CsErZnTe3 (Cmcm)
functional: r²SCAN
a-axis lattice constant: 4.389 Å
lattice parameter b: 17.109 Å
unit-cell edge length c: 11.624 Å
experimental value: a = 4.36, b = 16.706, c = 11.534 Å (153 K, diffraction, on the paper's own axes)